Computed values

Calculations on HfTaIr₆ [Fm3̄m] with DFT-r2SCAN yield a D_calc of 20.85 g/cm3, an E_hull (compound itself excluded from the hull) of -2 meV atom⁻¹ and a Fermi-level density of states of 0.47 per eV per atom. Calculations on a (101̄4)-oriented alpha-FeF₃ surface with r2SCAN+U yield a surface energy γ of 0.8 J/m2. Calculations on Li₂IrTeSe₅ [P1̄] with DFT-r2SCAN yield a mean atomic volume of 21 A^3/atom. With DFT-r2SCAN, we obtain for MgNb₂O₄ [Pnnm] a ΔHf of -2.8 eV atom⁻¹. With DFT-r2SCAN, we obtain for the (103) surface of Li2MnGe [I4/mmm] an E_vac − EF of 3.0 eV. Calculations on Bi₂PtO₆ [Pna2₁] with r2SCAN+rVV10 yield a ΔHf of -1.0 eV atom⁻¹. With r2SCAN+U, we obtain for CuCoF₃ [Pmn2₁] a largest atom-resolved magnetic moment of 2.62 μB, a spontaneous magnetization of 0.00 T and an energy gain of the FM state over the most stable alternative spin configuration of -6 meV per magnetic atom. With DFT-r2SCAN, we obtain for Pm₃Ag₂ [P4/mmm] a mean atomic volume of 27 A^3/atom. With DFT-r2SCAN, we obtain for LiFeAl₃As₄ [R3m] a theoretical Eg (direct) of 0.71 eV. With DFT-r2SCAN, we obtain for MgTa₂N₄ [Fd3̄m] a magnetic moment of 0.0 μ_B/atom. Calculations on InVO₄ [Cmmm] with DFT-r2SCAN yield a ΔHf of -2.1 eV atom⁻¹. With PET-MAD, harmonic, on a structure that the potential relaxed and DFT didn't, we obtain for MgPtMoO6 [P-1] a minimum optical mode frequency at Γ from a machine-learning force field (MLFF, imaginary modes negative) of 35 cm⁻¹, a highest Γ-point phonon frequency without LO-TO splitting (machine-learning potential) of 892 cm⁻¹, a phonon ω_min over cell-doubling q (ML potential, < 0 if imaginary) of 14 cm⁻¹, a most negative phonon frequency (MLIP, 0 if no imaginary modes) of 0 cm⁻¹, a MLIP maximum phonon frequency of 917 cm⁻¹ and a mean phonon frequency ⟨ω⟩ (MLIP) of 401 cm⁻¹. Calculations on Li₇O₂ [I4/mmm] with DFT-r2SCAN (remark: the magnetic order is undecided) yield a magnetic moment of 0.1 μ_B/atom. With r2SCAN+U, we obtain for SrMnO₂ [Pnma] a largest atom-resolved magnetic moment of 4.06 μB, a spontaneous magnetization of 0.00 T and an energy gain of the FM state over the most stable alternative spin configuration of -80.8 meV per magnetic atom. With DFT-r2SCAN, we obtain for Cr2Mn3H5 [C2/m] a D_calc of 6.38 g/cm3, an E_hull (compound itself excluded from the hull) of 34 meV atom⁻¹, a cohesive energy of 2.84 eV atom⁻¹ and a Fermi-level density of states of 0.21 per eV per atom. Calculations on Ag₂ZnSb [P2₁/c] with r2SCAN+rVV10 yield a magnetic moment of 0.0 μ_B/atom. With DFT-r2SCAN, we obtain for CaSc₂Si₂ [P4/mbm] a mean atomic volume of 22 A^3/atom. With DFT-r2SCAN, we obtain for La₄Rh₃Se [R3̄m] a D_calc of 7.37 g/cm3 and a Fermi-level density of states of 0.358 per eV per atom. With r2SCAN+rVV10, we obtain for La₂SnO₅ [C2/c] a theoretical Eg (direct) of 2.87 eV. With r2SCAN+U, we obtain for Nb2MoO6 [P2/c] (remark: the magnetic order is undecided) a magnetic moment of 0.0 μ_B/atom. With r2SCAN+U, we obtain for CuWO₄ [I4₁/a] a mean atomic volume of 11 A^3/atom. Experimentally, CuWO4 (P-1) has a volume of 11.10 Å³/atom (diffraction). Calculations on FeNiSi [Pnma] with DFT-r2SCAN yield a D_calc of 7.10 g/cm3, an E_hull (compound itself excluded from the hull) of 113 meV atom⁻¹, a cohesive energy of 4.94 eV atom⁻¹ and a Fermi-level density of states of 0.49 per eV per atom. Calculations on ScCrTaO₇ [C2] with r2SCAN+rVV10 yield a mean atomic volume of 14 A^3/atom. With DFT-r2SCAN, we obtain for Ba₂Sc₂Te₅ [C2/m] a ΔHf of -1.7 eV atom⁻¹.